Simulation summary

DD-RSH-CAM gives KNbO3 (P4mm) (+2% biaxial strain in the (110) plane) a computed min. direct gap of 4.666 eV.

hybrid DFT (HSE06) predicts that Rb4NiO4 (C2/m) has a net magnetic moment μ of 0.22 μ_B/atom.

PET-MAD-S 1.6 (machine-learned potential) predicts that Ca2Ta2O7 (Fd-3m) (-1.6% [111] uniaxial strain) has an atomic volume of 12.7 Å³ per atom. Experiment gives unstrained Ca2Ta2O7 (Fd-3m) a volume of 12.67 Å³/atom (diffraction).

PET-MAD-S 1.6 (machine-learned potential) gives Nb3Ta7 (C2/m) (remark: without LO-TO splitting) a maximum zone-center phonon frequency (no LO-TO splitting) of 170 1/cm.

DFT-PBEsol gives Al8P5As3 (Pm) a harmonic average of the effective mass of holes over crystal directions of 0.313 mₑ, a configurational energy relative to the ordered Amm2 structure containing 38% unlike pairs of -0.373 meV/atom, a G_Hill of 43.37 GPa, a Young's modulus (Voigt–Reuss–Hill average) of 110.4 GPa and a Poisson's ratio (Hill) of 0.273.

r²SCAN+D3(BJ) gives C14H4Te12 (P-1) a maximum distance from H to its first-shell neighbors of 1.087 Å.

WC gives Nb11Ta (Cmmm) (at 9 GPa) a density of states within about 0.4 eV of the Fermi energy of 1.359 states/eV per atom.

r²SCAN+rVV10 gives rutile IrO2 a density of states within about 0.2 eV of the Fermi energy of 0.464 states/eV per atom.

SOGGA11 gives Ag6ZnGa (P-6m2) an atomic volume of 17.9 Å³ per atom.

PBE+U gives Co5NiO8 (R3m) a formation energy per atom of -1.35 eV per atom.

DFT-PBEsol gives Si2GeC3 (Cm) (biaxially strained by +1.6% in the (100) plane) (remark: doubtful) a m_e* of 0.39 mₑ.

hybrid DFT (HSE06) predicts that Co3Ni3Cu (Cm) has a density of states within about 0.2 eV of the Fermi energy of 0.213 states/eV per atom, a spin polarization near the Fermi level of 0.10 % and a largest on-site spin moment of 2.158 μ_B.